Benchmark for C6H12FeN8O8 (P-1)

### Volume
| source | value | notes |
|---|---|---|
| r²SCAN+rVV10 | 9.37 Å³/atom | calculated |
| expt. | 10.66 Å³/atom | 123 K, diffraction |